Benchmark for C22H24O2 (P-1)

### Volume
| source | value | notes |
|---|---|---|
| r2SCAN+rVV10 | 8.52 Å³/atom | calculated |
| lab | 9.09 Å³/atom | 200 K, diffraction |